Computed values

r2SCAN+U+rVV10 gives Ba8Y4CuW3O24 [I4/mmm] a maximum atomic magnetic moment μ_max of 0.71 μ_B, a magnetic polarization J of 0.00 T and a ferromagnetic stabilization energy relative to the lowest competing magnetic order of -8 meV per magnetic atom.
r2SCAN+rVV10 predicts that (BrOF2)(PF6) [Pna21] has a bulk elastic modulus of 16 GPa.
r2SCAN+U+rVV10 predicts that Ni(OH)2 [P-3m1] has a maximum atomic magnetic moment μ_max of 1.72 μ_B, a magnetic polarization J of 0.00 T and a ferromagnetic stabilization energy relative to the lowest competing magnetic order of -1 meV per magnetic atom. Experimentally, it has an ordered moment of 2 μB (beta, brucite type, powder, for Ni, neutron diffraction).
r2SCAN gives Hg2Ge2AsP3 [C2] a cell volume per atom of 23.1 Å³/atom.
G0W0@r2SCAN gives berlinite (AlPO4) [P3121] a calculated difference between the direct and fundamental G0W0 band gaps without excitonic effects of 0.09 eV.
G0W0 with spin-orbit coupling gives Cd2Ge2AsP3 [C2] a calculated band-gap energy of 1.32 eV.
r2SCAN gives CsBaPO4 [P21/m] a magnetic moment of 0.00 μ_B/atom.
r2SCAN predicts that antiperovskite Co3InN (2 1 1) has a specific surface energy of 1.64 J/m².
r2SCAN+rVV10 predicts that K2NaCl3 [P-3m1] has a bulk elastic modulus of 23 GPa.
the RPA on a second structure type (on r2SCAN's orbitals) predicts that Nowotny–Juza LiCdP has a random phase approximation (RPA) energy difference, ZrBeSi prototype minus this structure of 199 meV per atom and an absolute RPA energy difference relative to the ZrBeSi-type structure of 199 meV per atom.
r2SCAN predicts that Ag3Hf2F14 [P-1] has a bulk elastic modulus of 38 GPa.
r2SCAN+rVV10 gives AgCuZnGeTe4 (1 1 4) [I-4] a specific surface energy of 0.53 J/m².
r2SCAN gives half-Heusler TiNiSn [F-43m] a bulk elastic modulus of 137 GPa. In experiments on TiNiSn (F-43m), the bulk modulus is 124.9 GPa.
r2SCAN gives Zr2Mn4P3 [Amm2] a formation energy of -0.88 eV per atom.
r2SCAN+U gives Mg4VO5 [I4/mmm] a crystallographic density D_x of 3.99 g/cm^3 and a formation energy ΔE_cp relative to the most competing phases of 9 meV per atom.
r2SCAN+rVV10 predicts that Cs2Pb2O3 (2 0 1) [I213] has a specific surface energy of 0.51 J/m².
r2SCAN predicts that Nb2Be17 [R-3m] has a magnetic moment of 0.00 μ_B/atom.
HSE06 gives orthorhombic Ba2SiO4 [Pnma] a calculated band-gap energy of 6.42 eV.
r2SCAN gives Ag2Au2In [C2/m] a formation energy of -0.13 eV per atom.
r2SCAN gives CaFe4B4 (1 2 0) [P42/n] a specific surface energy of 2.13 J/m².
r2SCAN gives TaBO4 [I41/amd] a cell volume per atom of 8.8 Å³/atom. When it is measured, the volume is 8.82 Å³/atom (diffraction).
r2SCAN predicts that BaPtIn2 (1 3 0) [Cmcm] has a work function Φ of 3.37 eV.
r2SCAN+rVV10 gives alpha-RbN3 a cell volume per atom of 18.0 Å³/atom.
HSE06 fit to orders predicts that Li8Mn5O10 [P1] (transition: Néel) has a Néel temperature in the mean-field approximation from a fit to HSE06 energies of magnetic configurations of 146 K, a HSE06 Weiss constant from a fit to ordered spin states of -136 K, a magnon band width W_mag (HSE06 fit to spin configurations) of 20 meV and a spin-wave velocity v_sw from exchange constants fitted to magnetic orders in HSE06 of 2.9 km/s.
HSE06 predicts that Ni4TiGeO8 [F-43m] has a calculated band-gap energy of 4.24 eV.
r2SCANh predicts that Cu3SiO4 [C2] has a calculated E_g^dir of 0.86 eV, a crystallographic density D_x of 5.36 g/cm^3 and a formation energy ΔE_cp relative to the most competing phases of 141 meV per atom.
r2SCAN gives Ti2NbAl5 [I4/mmm] a cell volume per atom of 15.9 Å³/atom.
AMSET (on r2SCAN's bands) gives Li2Mo3S4 [P1] an electron mobility in the cell of 33.7 cm²/Vs and a μ_h in the photovoltaic cell of 12.8 cm²/Vs.
r2SCAN gives K2PbIn2O6 [C2/m] a cell volume per atom of 16.1 Å³/atom.
DD-RSH-CAM gives LiErS2 [R-3m] (remark: 4f levels left out) a calculated band-gap energy of 3.35 eV.
r2SCAN predicts that Ga3AlN4 (0 1 0) [Pm] has a specific surface energy of 2.15 J/m².
r2SCAN gives NdP5 (1 1 0) [P21/m] a specific surface energy of 0.75 J/m².